We ran HISS on C11b Cr2Al in I4/mmm (ε_biax = -1.6% in the (110) plane) (remark: without LO-TO splitting) and found that its highest phonon wavenumber at q = 0 (without LO–TO splitting) is 469 cm-1.
When MgS (B1, Fm-3m) is measured, the refractive index is 2.271 (at 589 nm). We ran HSE06+BSE on magnesium monosulfide (MgS) in P42/mnm and found that its 589 nm refractive index with excitonic contributions included is 2.226.
When strontium metaplumbate (SrPbO3) in C2/m is calculated with r²SCAN, the static relative permittivity is 12.6.
When ordered HfPtGe0.5Sn0.5 in R3m is calculated with r²SCAN+D3(BJ)-ATM, the softest optical mode frequency at q = 0 (negative if unstable) is 76.29 cm-1, the direction-averaged optical dielectric constant is 15.11 and the direction-averaged n(0) is 3.888.
We ran optB88-vdW on Ba2SrSO6 in Fm-3m and found that its calculated smallest valence-to-conduction band gap at the same k-point is 3.053 eV.
We ran PBEsol on Nb2Co2NiAl in P2/m and found that its density of electronic states g(E) within roughly 0.4 eV on either side of the Fermi level is 0.869 states/eV per atom and its highest Γ-point phonon frequency of the simulation cell is 416.4 cm-1.
We ran PBEsol on MgPd2In in Fm-3m and found that its cell volume per atom is 16.3 Å3/atom.
When TiFeMo in Imma is calculated with HSE06, the calculated E_g is 0.00 eV.
When YSi2 in P6/mmm (+1.2% shear strain between [0001] and [1-100]) is calculated with r²SCAN, the density of electronic states g(E) within roughly 0.2 eV on either side of the Fermi level is 0.553 states/eV per atom, the Fermi velocity averaged over the Fermi surface is 7.390 10⁵ m/s, the energy difference ΔE with respect to the unstrained lattice is 0.432 meV/atom and the tangential stress is 0.597 GPa.
When Sr2PtAu in P4/mmm is calculated with r²SCAN, the ρ_ph(300 K) in the ab plane is 13.29 μΩ-cm, the c-axis resistivity due to electron-phonon scattering at 300 K is 14.46 μΩ-cm, the electron-phonon coupling strength λ is 0.274 and the electron MFP at 300 K is 12.69 nm.
When Ir2CuAl in P4mm is calculated with r²SCAN, the cell volume per atom is 13.2 Å3/atom.
We ran r²SCAN on MgCuSi in P4/nmm and found that its calculated E_g is 0.00 eV.
We ran PBEsol on PtNiSi in P4/nmm and found that its K_0 is 235 GPa.
When CaPtSiGe2 in I4mm (ε_biax = +1.2% in the (110) plane) is calculated with r²SCAN, the softest optical mode frequency at q = 0 (negative if unstable) is 100.5 cm-1.
We ran PET-OMAD-S (machine-learned potential) on Rb2TaSCl5 in I4mm and found that its softest optical mode frequency at q = 0 (negative if unstable) is 18.18 cm-1.
We ran LDA on Ru2CoAl3 in P-3m1 and found that its density of electronic states g(E) within roughly 0.2 eV on either side of the Fermi level is 0.714 states/eV per atom.
We ran PBEsol on ordered Zn0.25Cd0.75S0.25Se0.5Te0.25 in Cm and found that its directional harmonic mean hole mass ⟨1/m_h*⟩⁻¹ is 0.157 m₀, its Voigt–Reuss–Hill shear modulus is 17.65 GPa, its E_VRH is 47.67 GPa, its highest Γ-point phonon frequency of the simulation cell is 266.0 cm-1, its excess enthalpy over a mechanical mixture of Cm Zn4SSe2Te and Cm Cd4SSe2Te is 13.18 meV/atom and its Poisson's ratio (Hill) is 0.350.
In experiments on GaSb (zinc blende, F-43m) at ambient pressure, the highest zone-centre phonon is 225.6 cm⁻¹ (Raman scattering). We ran PBEsol on gallium(III) antimonide (GaSb) (under an applied pressure of 2 GPa) (remark: without LO-TO splitting) and found that its highest phonon wavenumber at q = 0 (without LO–TO splitting) is 232 cm-1.
We ran LDA on FeWF6 in Fm-3m and found that its total magnetic moment per atom is 0.25 Bohr magnetons per atom.
We ran PET-OMat-S (machine-learned potential) on ordered Hf1.5Zr0.5Pd in P4mm and found that its Voigt–Reuss–Hill shear modulus is 39.88 GPa, its E_VRH is 108.2 GPa, its elastic stiffness coefficient c11 is 186.6 GPa, its elastic stiffness coefficient c12 is 86.77 GPa, its elastic stiffness coefficient c13 is 114.5 GPa and its elastic stiffness coefficient c33 is 132.7 GPa.
When BeAg2TiSe4 in I-42m is calculated with MGGAC, the calculated E_g is 1.03 eV.
When CuAu-ordered Ga0.5Al0.5N in P-4m2 (under an applied pressure of 4 GPa) is calculated with LDA, the directional harmonic mean hole mass ⟨1/m_h*⟩⁻¹ is 0.558 m₀.
When CaLa2SiN in P4/mmm is calculated with HSE06, the cell volume per atom is 24.0 Å3/atom.
Experimentally, unstrained ZnS (4-layer polytype, P63mc) has a volume of 19.81 Å³/atom (diffraction). When 4H-zinc monosulfide (ε_biax = +3.6% in the (0001) plane) is calculated with LDA, the cell volume per atom is 20.0 Å3/atom.
We ran r²SCAN+D3(BJ) on Cs2CaICl3 in Immm and found that its CBM effective mass is 0.46 m₀.
We ran vdW-DF3-opt1 on Y2ScInN4 in P4/mmm (+3% biaxial strain in the (001) plane) and found that its softest optical mode frequency at q = 0 (negative if unstable) is -240.7 cm-1.
We ran r²SCAN+rVV10 on stannous iodide (SnI2) in P3m1 (fixed PbI2 cell) and found that its mean distance to the closest neighbouring atom is 3.203 angstrom and its avg. NN distance at the Sn site (6 neighbors) is 3.203 angstrom.
When VTaO4 in F222 is calculated with PET-OMat-S (machine-learned potential) (remark: not the ground state), the Voigt–Reuss–Hill shear modulus is 60.47 GPa, the E_VRH is 162.4 GPa, the highest Γ-point phonon frequency of the simulation cell is 885.0 cm-1, the Poisson's ratio (Hill) is 0.343, the longitudinal sound velocity v_l (polycrystalline) is 6.279 km s⁻¹ and the polycrystalline transverse sound velocity is 3.072 km s⁻¹.
We ran SG4 on IrRhPt10 in I4/mmm (under an applied pressure of 3 GPa) and found that its density of electronic states g(E) within roughly 0.4 eV on either side of the Fermi level is 1.441 states/eV per atom.
When ordered Al0.25In0.5Ga0.25OF in Cm is calculated with PBEsol, the formation enthalpy is -2.22 eV atom⁻¹.
When Al2Si2O7 in C2/m is calculated with PBEsol (remark: doubtful: two programs disagree under PBEsol), the softest optical mode frequency at q = 0 (negative if unstable) is 14.38 cm-1.
When Cu6InGa in P-6m2 is calculated with LDA, the density of electronic states g(E) within roughly 0.2 eV on either side of the Fermi level is 0.312 states/eV per atom.